Simulation summary

formula & space group & system & method & remark & result & expt. \\
\hline
LaRhO₃ (lanthanum rhodate) & Pnma & - & DFT (PBEsol) & - & unit-cell edge length a 5.769 angstrom; unit-cell edge length b 7.833 angstrom; lattice parameter c 5.425 angstrom & a = 5.7, b = 7.897, c = 5.524 Å (294 K, diffraction, on the paper's own axes) \\
TaRu₃ & Pm3̄m & (111) surface plane, 6.7 Å film & r2SCAN meta-GGA & - & density of electronic states g(E) within roughly 0.2 eV on either side of the Fermi level 1.127 states/eV per atom & - \\
CaIn₂Si₂ & P4mm & lead substituting for indium (Pb(In)) (site 1 of 2), 8.33% Pb & DFT (PBEsol) & - & density of electronic states g(E) within roughly 0.4 eV on either side of the Fermi level 0.227 states/eV per atom & - \\
KO₃Cl & Pnma & (100) surface plane, 13.8 Å film & DFT (PBE) & - & E_surf 0.07 J/m^2 & - \\
LuAuGe & P6₃mc & (112̄0) surface plane, 8.9 Å film & DFT (PBE) & - & electron work function 3.97 eV & - \\
TiSe (titanium monoselenide) & P6₃/mmc & neutral interstitial boron (Bᵢ), 36-atom cell, Ti-rich & r2SCAN meta-GGA & doubtful: it includes the strain energy of another functional's geometry & formation energy E_f 3.36 eV & - \\
MnPtSb & - & (110) surface slab, about 11 Å thick, with Re for the outermost Mn & DFT (PBEsol) & - & net spin moment 1.05 Bohr magnetons per atom & - \\
ordered Ba₀.₇₅Sr₀.₂₅ & Fm3̄m & - & PET-MAD-S 1.6 (machine-learned potential) & - & average volume per atom 60.8 Å³/atom & - \\
zincblende beryllium telluride & - & - & PBE+D3(BJ) & - & average electron effective mass 0.34 m0 & - \\
L12 PdAu3 & Pm-3m & (111) surface, 9.5 Å film & DFT (PBE) & - & electron work function 5.23 eV & - \\
BaSnF₄ (barium tetrafluorostannate) & P4/nmm & ultrathin sheet, 2 layers & rev-vdW-DF2 & - & energy of cleavage 0.23 J/m^2 & - \\
Ti & Fm-3m & (001) surface, 12.3 Å film & DFT (PBE) & - & density of electronic states g(E) within roughly 0.2 eV on either side of the Fermi level 2.094 states/eV per atom & - \\
Ge7C & P3m1 & neutral Ge vacancy (site 3 of 7), 32-atom cell & DFT (PBEsol) & - & density of electronic states g(E) within roughly 0.4 eV on either side of the Fermi level 0.243 states/eV per atom & - \\
AlN (aluminum nitride) & - & ultrathin sheet & revTPSS & - & VBM depth below vacuum 5.36 eV & - \\
CuPt-ordered In₀.₅Ga₀.₅As & R3m & (112̄0) surface plane, 10.4 Å film & DFT (PBE) & - & VBM depth below vacuum 4.87 eV & - \\
WS₂ (tungsten disulfide) & - & phosphorus substituting for sulfur (P(S)) in a sheet, 1 in 24 & HSEsol & - & calculated maximum bandgap in the neighbourhood of the Fermi energy 1.834 eV; net spin magnetic moment per cell 1 μ_B; maximum spin magnetic moment on a single atom 0.094 μ_B & - \\
NaCl-type cerium monotelluride & - & - & HSE06 hybrid DFT & - & net spin moment 0.54 Bohr magnetons per atom & - \\
Na₂CdSiO₄ & C222₁ & - & HSE06@PBE & - & calculated maximum bandgap in the neighbourhood of the Fermi energy 4.090 eV; calculated E_LUMO − E_HOMO 4.090 eV & - \\
zincblende cadmium telluride & F4̄3m & - & RPBE & - & average volume per atom 37.9 Å³/atom & volume 34.01 Å³/atom (diffraction) \\
MnZnTe2 & R3m & (11-20) surface, 8.7 Å film & DFT (PBE) & not the ground state & net spin moment 1.25 Bohr magnetons per atom & - \\
In₂AlSb₂As & P3m1 & (112̄0) surface plane, 6.6 Å film & HSE03 & - & VBM depth below vacuum 5.13 eV & - \\
SrNi2Ge2 & I4/mmm & (101) surface, 11.5 Å film & DFT (PBEsol) & - & electron work function 4.41 eV & - \\
trigonal lithium hexafluorozirconate & - & (101̄0) surface plane, 8.6 Å film & LAK & - & E_vac − E_CBM 1.81 eV & - \\
MgSiO3 & C2/m & (100) surface, 12.6 Å film & DFT (PBEsol) & - & VBM depth below vacuum 7.73 eV & - \\
Ti₄AlGeC₂ & P6̄m2 & under -1.2% of biaxial strain in the (0001) plane (on the ordered crystal's own axes) & DFT (PBE) & - & unit-cell edge length a 3.041 angstrom; lattice parameter c 13.46 angstrom & - \\
Y2Te2S & - & sheet & HSE06@PBE & - & E_vac − E_CBM 4.59 eV & - \\
CoCu3 & Pm-3m & - & MEAM (force field) & - & bulk modulus B 152 GPa & - \\
IrSn₄ & Ccce & - & DFT (PBE) & - & density of electronic states g(E) within roughly 0.2 eV on either side of the Fermi level 0.406 states/eV per atom & - \\
fcc ruthenium & - & - & DFT (PBE) & - & density of electronic states g(E) within roughly 0.2 eV on either side of the Fermi level 1.050 states/eV per atom; Fermi velocity averaged over the Fermi surface 6.963 10⁵ m/s & - \\
ordered Zr₀.₂₅Ti₀.₇₅Si₂ & Amm2 & arsenic substituting for silicon (As(Si)) (next to 2 Si, 4 Ti and 2 Zr), 1 in 24 & DFT-LDA & - & density of electronic states g(E) within roughly 0.4 eV on either side of the Fermi level 0.336 states/eV per atom & - \\
SnSiO4 & - & (010) film, about 10 Å thick ({110} on the underlying tetragonal axes) & WC & - & VBM depth below vacuum 7.09 eV & - \\
ordered Rb₃P₀.₅As₀.₅ & P6̄m2 & - & PBEsol+D3(BJ) & - & density of electronic states g(E) within roughly 0.4 eV on either side of the Fermi level 0.149 states/eV per atom & - \\